fergusonite lutetium niobate, Ge(Nb) center, site fraction 1/4
functional: HSE06 hybrid DFT
calculated widest gap in the density of states around EF: 4.543 eV
calculated electronic gap between occupied and empty levels: 0.082 eV
net spin magnetic moment per cell: 1 μB
highest spin moment of any atom: 0.262 μB

Cr2Sr3O8 in C2
functional: HSE12s
remark: doubtful
calculated widest gap in the density of states around EF: 2.939 eV

YLiS2 in I4_1/amd
functional: r2SCAN+D3(BJ)
calculated widest gap in the density of states around EF: 2.364 eV
calculated electronic gap between occupied and empty levels: 2.364 eV

Al3BN2P2 in P-4m2
functional: HSE06 hybrid DFT
calculated widest gap in the density of states around EF: 1.081 eV
calculated electronic gap between occupied and empty levels: 1.081 eV

Mo2WS6 in Cm
functional: rev-vdW-DF2
calculated widest gap in the density of states around EF: 0.925 eV
calculated electronic gap between occupied and empty levels: 0.925 eV

half-Heusler PtTiGe, Cr(Ge) center, site fraction 1/8
functional: HSE06 hybrid DFT
calculated widest gap in the density of states around EF: 0.342 eV
calculated electronic gap between occupied and empty levels: 0.342 eV
net spin magnetic moment per cell: 2 μB
highest spin moment of any atom: 3.455 μB

Hg6BeTe7 in R3, neutral V(Te) center (site 2 of 3), 28-atom host supercell
functional: DFT (PBEsol)
calculated widest gap in the density of states around EF: 0.541 eV
calculated electronic gap between occupied and empty levels: 0.541 eV

PdSe6Cl2 in P21/c, P substituting for Se (site 1 of 3), 1 in 24
functional: r2SCAN+rVV10
calculated widest gap in the density of states around EF: 0.661 eV
calculated electronic gap between occupied and empty levels: 0.661 eV

KCaBr3 in R-3, neutral Br-on-Ca antisite, 30-atom cell
functional: DD-PBE0
calculated widest gap in the density of states around EF: 3.854 eV
calculated electronic gap between occupied and empty levels: 2.896 eV
net spin magnetic moment per cell: 3 μB
highest spin moment of any atom: 1.136 μB

Zn6MgS3Te4 in Cm
functional: HSE06 hybrid DFT
calculated widest gap in the density of states around EF: 1.990 eV
calculated electronic gap between occupied and empty levels: 1.990 eV

Zr2S3Se, sheet
functional: HSE06 hybrid DFT
calculated widest gap in the density of states around EF: 1.677 eV
calculated electronic gap between occupied and empty levels: 1.677 eV

CuBSe2 in Pna2_1
functional: HSE06 hybrid DFT
calculated widest gap in the density of states around EF: 2.633 eV
calculated electronic gap between occupied and empty levels: 2.633 eV

Mg8Al4Ta4SeN15 in P1
functional: HSE06 hybrid DFT
calculated widest gap in the density of states around EF: 3.089 eV
calculated electronic gap between occupied and empty levels: 0.976 eV
highest spin moment of any atom: 0.546 μB

Rb2FrBr3 in P-3m1, neutral Fr(Rb) center, 24-atom host supercell
functional: DD-RSH-CAM
calculated widest gap in the density of states around EF: 7.332 eV
calculated electronic gap between occupied and empty levels: 7.332 eV

Al3InAsSb3 in Pm, Ga(Al) center (next to 1 As and 3 Sb), site fraction 1/12
functional: GW (G0W0 from r2SCAN)
calculated widest gap in the density of states around EF: 0.869 eV
calculated electronic gap between occupied and empty levels: 0.869 eV

stannite copper cadmium tin sulfide in I-42m, Pb(Sn) center, site fraction 1/4
functional: r2SCAN0
remark: doubtful
calculated widest gap in the density of states around EF: 1.268 eV
lab value: undoped Cu2CdSnS4 (tetragonal, I-42m): band gap = 1.4 eV

Ga2SnI6 in R3, In substituting for Sn, 1 in 4
functional: r2SCAN+D3(BJ)
calculated widest gap in the density of states around EF: 1.464 eV
calculated electronic gap between occupied and empty levels: 0.333 eV

Al4BaO7 in C2/c, Zn(Al) center (site 2 of 2), site fraction 1/8
functional: HSE06 hybrid DFT
calculated widest gap in the density of states around EF: 4.282 eV
calculated electronic gap between occupied and empty levels: 0.000 eV
net spin magnetic moment per cell: 1 μB
highest spin moment of any atom: 0.244 μB

Zn3Hg2CdSe6 in Pmm2, neutral V(Se) center (site 4 of 6), 24-atom host supercell
functional: HSE06 hybrid DFT
calculated widest gap in the density of states around EF: 1.306 eV
calculated electronic gap between occupied and empty levels: 1.306 eV

Sc2S2Se in Immm, Y(Sc) center, site fraction 1/18
functional: r2SCAN meta-GGA
calculated widest gap in the density of states around EF: 1.613 eV
calculated electronic gap between occupied and empty levels: 1.613 eV

GaInSc2N4 in Pmmm, neutral V(Sc) center, 32-atom host supercell
functional: HSE06 hybrid DFT
remark: doubtful: the moment doesn't fit the electron count, so bands are partly filled on this k-mesh
calculated widest gap in the density of states around EF: 0.735 eV
calculated electronic gap between occupied and empty levels: 0.000 eV
net spin magnetic moment per cell: 2 μB
highest spin moment of any atom: 0.389 μB

CdRaSbF in P4/nmm
functional: r2SCAN+rVV10
calculated widest gap in the density of states around EF: 0.373 eV
calculated electronic gap between occupied and empty levels: 0.373 eV

AgNCO in P2_1/m, Pd(Ag) center, site fraction 1/8
functional: PBEsol0
remark: doubtful
calculated widest gap in the density of states around EF: 2.762 eV

Zn4MgSe4Te in Cm, neutral Li(i) center, 30-atom host supercell
functional: r2SCAN+SOC
calculated widest gap in the density of states around EF: 1.685 eV
calculated electronic gap between occupied and empty levels: 0.000 eV

AgCs2Cl7 in C2/m
functional: HSEsol
remark: doubtful
calculated widest gap in the density of states around EF: 1.724 eV

uranyl fluoride, Se(F) center in a sheet, site fraction 1/14
functional: BEEF-vdW
calculated widest gap in the density of states around EF: 1.114 eV
calculated electronic gap between occupied and empty levels: 0.369 eV

IrCuGeS4 in Imma, neutral S(Ir) center, 28-atom host supercell
functional: mBEEF
calculated widest gap in the density of states around EF: 0.232 eV
calculated electronic gap between occupied and empty levels: 0.000 eV

K3H2F in I4/mmm
functional: PBE0
calculated widest gap in the density of states around EF: 5.852 eV
calculated electronic gap between occupied and empty levels: 5.852 eV

wurtzite-derived Mg2PN3, Y(Mg) center, site fraction 1/16
functional: HSE06 hybrid DFT
calculated widest gap in the density of states around EF: 3.798 eV
calculated electronic gap between occupied and empty levels: 0.753 eV
net spin magnetic moment per cell: 1 μB
lab value: undoped Mg2PN3 (Cmc21): band gap = 5.3 eV (powder, N K-edge X-ray emission and absorption spectroscopy)

BiKO2 in C2/c, Sn(Bi) center, site fraction 1/8
functional: r2SCAN meta-GGA
calculated widest gap in the density of states around EF: 0.947 eV
calculated electronic gap between occupied and empty levels: 0.947 eV

yttrium oxytungstate in P4_2/mnm, Mo(W) center, site fraction 1/4
functional: r2SCAN meta-GGA
calculated widest gap in the density of states around EF: 2.546 eV
calculated electronic gap between occupied and empty levels: 2.546 eV

NaZnSeH in R-3m
functional: DFT (PBEsol)
calculated widest gap in the density of states around EF: 2.039 eV
calculated electronic gap between occupied and empty levels: 2.039 eV